Calculated properties

compound  symmetry  system  method  computed Eg [eV]  measured
V4SnN2O  P-6m2  on the lattice of Ti4SnN2O  r2SCAN+rVV10  0.00  -
Ti₃RhZn₂  P4mm  -  HSE03  0.00  -
CaIrO3-type MgGeO₃  -  +1% biaxial (100) strain at constant perpendicular cell length  HSE12  5.10  unstrained MgGeO3 (Pbca): optical gap 5.68 eV (polycrystal, 295 K, diffuse reflectance)
ordered In₀.₇₅Ga₀.₂₅P  Amm2  -  mBEEF  1.08  In0.75Ga0.25P (P63mc): band gap 1.6 eV (nanostructure, 10 K, photoluminescence assigned to band-to-band emission)